When SiSbTe3 (R-3) is calculated with optPBE-vdW, the electron band mass is 0.12 mₑ. We ran PET-OMAD-S (machine-learned potential) on Si2CSn (Fmm2) (under biaxial strain of -1.5% in the (010) plane) and found that its volume per atom is 18.1 Å³/atom. When Sn4Rh4CaSr (Cmmm) (uniaxially strained by -1.5% along [001]) is calculated with PET-OMAD-S (machine-learned potential), the volume per atom is 21.4 Å³/atom. We ran PET-OMAD-S (machine-learned potential) on double perovskite Sr2AlTaO6 (Fm-3m) (at 10 GPa) and found that its volume per atom is 11.2 Å³/atom. When Ru2GeGa (P4/mmm) is calculated with r2SCAN+rVV10, the heat of formation is -0.33 eV/atom. We ran AFQMC on AgRbF2 (R-3m) and found that its cohesive energy Ec is 3.288 eV/atom. We ran r2SCAN+rVV10 on ZnCdMgSe3 (R3m) and found that its volume per atom is 25.6 Å³/atom. When SnKSb (R3m) is calculated with SCAN (remark: doubtful: it includes the strain energy of another functional's geometry), the heat of formation is -0.38 eV/atom. We ran MVS on Al2GaBP4 (R3m) (under biaxial strain of +2.4% in the (0001) plane, other dimensions fixed) and found that its computed Eg is 1.21 eV. When ZnAg4La (Cmmm) is calculated with r2SCAN meta-GGA, the lowest zone-center optical phonon frequency (negative if imaginary) is 12.89 cm^-1. When AlMgBa2BO6 (R3m) is calculated with DFT (PBEsol), the harmonic mean of the directional hole effective masses is 1.192 mₑ and the maximum zone-centre vibrational frequency of the computational cell is 1150 cm^-1. We ran LDA+SOC on WMo5Al2 (P-4m2) and found that its D(E) averaged from about 0.2 eV below to about 0.2 eV above EF is 0.453 states/eV per atom. When gallium(III) nitride (under biaxial strain of +3% in the (11-20) plane) is calculated with DFT-LDA, the volume per atom is 11.7 Å³/atom. Experimentally, unstrained GaN (P63mc) has a volume of 11.52 Å³/atom (diffraction). When CaMgHfZrN4 (P2/m) is calculated with MS-PBEl, the heat of formation is -1.39 eV/atom. We ran SG4 on CaSr2BaSe2S2 (P2/m) and found that its relative permittivity εr (electronic contribution, averaged over directions) is 5.252 and its direction-averaged n(0) is 2.292. We ran DFT (PBEsol) on NiZnMg2 (P4/mmm) and found that its D(E) averaged from about 0.2 eV below to about 0.2 eV above EF is 0.392 states/eV per atom, its Hill shear modulus is 35.40 GPa, its VRH Young's modulus is 92.07 GPa, its C11 is 145.1 GPa, its C12 is 13.90 GPa and its C13 is 71.66 GPa. When La3SnN (Pm-3m) is calculated with r2SCAN meta-GGA, the volume per atom is 26.7 Å³/atom. When KRb2BP2 (I4/mmm) is calculated with TASK (remark: doubtful), the harmonic mean of the directional hole effective masses is 1.439 mₑ. We ran DFT-LDA on InTlBa2Sb2 (Cm) (remark: doubtful: it includes the strain energy of another functional's geometry) and found that its BaTlSb–BaInSb mixing energy (P63mc endmembers as reference) is 0.732 meV per atom. We ran PBEsol+DMFT on MnAgAu2S4 (I-42m) and found that its maximum long-time d-shell magnetic moment in the paramagnetic phase is 2.236 Bohr magnetons and its max. d-shell μ_inst is 2.813 Bohr magnetons. We ran AM05 on chalcopyrite copper gallium telluride and found that its heat of formation is -0.17 eV/atom. In experiments on CuGaTe2 (I-42d), the formation enthalpy is -168.2 kJ/mol, or -0.4358 eV/atom. We ran r2SCAN meta-GGA on LuFCl2 (C2/c) (at 8 GPa) (remark: without LO-TO splitting) and found that its highest optical phonon frequency at Γ is 541 cm^-1. When CdZn3Hg2S5Se (Cm) (+2.4% biaxial strain in the (001) plane) is calculated with DFT (PBEsol), the elastic strain energy is 8.869 meV per atom and the mean biaxial stress (tension positive) is 2.608 GPa. When Ag2SbAlS4 (I-4) is calculated with BEEF-vdW (remark: without LO-TO splitting), the highest optical phonon frequency at Γ is 387 cm^-1.